Simulation summary

Compound & Symmetry & Case & Theory & Remark & Result & experimental value \\
\hline
PdNi$_{2}$Zn & P4/mmm & - & HSE06 & - & calculated band gap 0.00 eV & - \\
Ga4Se3S5 & P1 & - & LDA & - & mean electron effective mass 0.28 electron masses & - \\
RbGeP & R3m & - & PBEsol & - & calculated smallest direct gap 0.732 eV & - \\
RbHBrI & Pm & on the lattice of CsHBrI & DD-RSH-CAM & - & calculated band gap 6.39 eV & - \\
Mn2CoGa & P4mm & - & HSE06 & doubtful: it relaxed to a cell whose proportions differ from the given one's by over 8% & density of states within about 0.2 eV of the Fermi level 0.263 states/eV per atom; spin polarisation near the Fermi level -14.09 %; largest spin moment on one atom 4.399 μB & - \\
BaAgGa & P4/nmm & - & PET-OMat-S (machine-learned potential) & - & lowest optical phonon at the zone centre (negative if imaginary) 46.69 cm⁻¹ & - \\
Al$_{3}$AsSb$_{2}$ & P6$_{3}$mc & - & LDA & doubtful: the gap is so narrow that the bands may be inverted & mean electron effective mass 0.09 electron masses & - \\
TaVCu$_{6}$Zn$_{4}$ & I4/mmm & - & HISS & - & density of states within about 0.4 eV of the Fermi level 0.312 states/eV per atom; highest zone-centre vibration of the computed cell 270.3 cm⁻¹ & - \\
YSc$_{2}$InN$_{4}$ & P4/mmm & - & PET-MAD-S 1.6 (machine-learned potential) & - & elastic constant C44 137.6 GPa; Poisson's ratio (Hill average) 0.206; longitudinal speed of sound in a polycrystal 7.861 km/s; transverse speed of sound in a polycrystal 4.784 km/s; elastic Debye temperature 676.6 K & - \\
Pb$_{5}$S$_{2}$SeTe$_{2}$ & C2/m & - & WC & doubtful & mean electron effective mass 0.13 electron masses & - \\
TiSn$_{2}$S$_{3}$Se$_{3}$ & P3m1 & - & PET-OMAD-S+D3(BJ) (machine-learned potential) & - & elastic constant C44 17.02 GPa; Poisson's ratio (Hill average) 0.255 & - \\
LiBeP & P4/nmm & +1.5% uniaxial strain along [001] & PBEsol+D3(BJ) & - & mean electron effective mass 0.31 electron masses & - \\
FrCs3Pt2H4 & Amm2 & - & MS2 & - & volume 26.3 Å³ per atom & - \\
Nb$_{5}$Cr & Cmmm & at 15 GPa & r²SCAN & without LO-TO splitting & highest zone-center phonon frequency 271 cm⁻¹ & - \\
In2ZrF6 & P-3m1 & - & r2SCAN+rVV10 & - & volume 17.5 Å³ per atom & - \\
geversite (PtSb$_{2}$) & - & -2.25% biaxial strain in the (001) plane & LAK & - & calculated band gap 0.00 eV & unstrained PtSb2 (pyrite, Pa-3): band gap 0.1 eV (indirect, optical absorption) \\
ScGaAl$_{3}$N$_{5}$ & Imm2 & - & PBEsol & without LO-TO splitting & highest zone-center phonon frequency 798 cm⁻¹ & - \\
Mg$_{2}$W$_{3}$O$_{8}$ & P6$_{3}$mc & - & r²SCAN & doubtful: the cells may differ in a second way, such as a distortion that only some of them made, so their differences needn't come from the stated change & lowest optical phonon at the zone centre (negative if imaginary) 49.24 cm⁻¹ & - \\
NaYIn2Br6 & R3 & - & HISS & - & calculated smallest direct gap 4.558 eV & - \\
In$_{2}$Ga$_{2}$S$_{3}$Se & R3m & +1% biaxial strain in the (0001) plane & rVV10 & without LO-TO splitting & highest zone-center phonon frequency 293 cm⁻¹ & - \\
Bi$_{2}$O$_{2}$Se & I4/mmm & +3% biaxial strain in the (110) plane, other dimensions held & r²SCAN & - & calculated band gap 0.62 eV & - \\
InGaSTe2 & Cc & - & PBEsol & doubtful & mean electronic relative permittivity 8.896; long-wavelength refractive index (mean over directions) 2.983 & - \\
Ta$_{2}$CoRu$_{5}$ & I4/mmm & at 6 GPa & MACE-MPA-0 (machine-learned potential) & without LO-TO splitting & highest zone-center phonon frequency 244 cm⁻¹ & - \\
Rb$_{2}$PdCdHgCl$_{8}$ & Cm & - & r²SCAN & - & highest zone-centre vibration of the computed cell 331.6 cm⁻¹ & - \\
Hf$_{3}$MoN & Pm$\bar{3}$m & - & MVS & - & density of states within about 0.2 eV of the Fermi level 0.445 states/eV per atom & - \\
La$_{2}$MnSn & R3m & - & PBEsol+SOC & not the ground state & density of states within about 0.2 eV of the Fermi level 1.348 states/eV per atom; largest spin moment on one atom 3.407 μB; largest orbital moment on one atom, in size 0.037 μB & - \\
KAgO & P4/nmm & - & LDA & - & volume 15.8 Å³ per atom & KAgO (I-4m2): volume 22.20 Å³/atom (diffraction) \\
anti-rutile Ti$_{2}$N & - & - & PBEsol & - & bulk modulus 218 GPa & - \\
NS & P2$_{1}$/c & - & r²SCAN & doubtful: a label or description may not fit the structure that was computed & calculated band gap 2.86 eV & - \\
GaAlN$_{2}$ & R$\bar{3}$m & at 12 GPa & DD-RSH-CAM & - & calculated band gap 4.76 eV & - \\
Cu3Au-type TiPt$_{3}$ & - & at 4 GPa & PBEsol & - & lowest optical phonon at the zone centre (negative if imaginary) 109.6 cm⁻¹ & - \\
HfZrRe$_{4}$ & F$\bar{4}$3m & - & HSE06 & - & lowest optical phonon at the zone centre (negative if imaginary) 117.8 cm⁻¹ & - \\